DFT results

- L12 Ni$_3$Fe in Pm-3m: r2SCAN meta-GGA mean atomic volume 10.9 Å^3/atom [observed: volume 11.14 Å³/atom (diffraction)]
- sodium zinc oxide Na$_2$Zn$_2$O$_3$ in P2$_1$/c, -3.6% biaxial strain in the (100) plane, other dimensions held: r2SCAN meta-GGA electron effective mass m* 0.29 m0
- ordered Hf$_{0.5}$Zr$_{0.5}$GeO$_4$ in I-4m2, -4.5% biaxial strain in the (001) plane: DFT (PBEsol) perpendicular strain ε$_⊥$ along the (001) normal 3.474 %
- ordered ZnSe$_{0.5}$Te$_{0.5}$ in R-3m: DFT (PBEsol) average DOS within approximately ±0.2 eV of the Fermi level 0.332 states/eV per atom, average Fermi velocity 5.909 10⁵ m/s
- indium gallium sulfide InGaS$_3$ in C2/m: DFT (PBE) (remark: doubtful: the gap is so narrow that the bands may be inverted) hole conductivity effective mass (directional harmonic mean) 0.183 m0
- ordered HfS$_{1.5}$Te$_{0.5}$ in P3m1: vdW-DF-C09 average DOS within approximately ±0.2 eV of the Fermi level 0.202 states/eV per atom
- Ti-Cu-Al compound Ti$_2$CuAl in Pmmm, +1.5% shear strain between [001] and [100]: DFT (PBE) average DOS within approximately ±0.2 eV of the Fermi level 1.014 states/eV per atom, strain energy 0.459 meV atom⁻¹, shear component of the stress tensor 0.632 GPa
- NaCuO4 in Amm2: DFT (PBEsol) density ρ 3.764 g/cm3, average nearest-neighbor distance ⟨d$_{NN}$⟩ 1.855 Å, cell parameter a 3.408 Å, b 3.179 Å, c lattice constant 12.26 Å, average nearest-neighbor distance at the 6-coordinate Na site 2.515 Å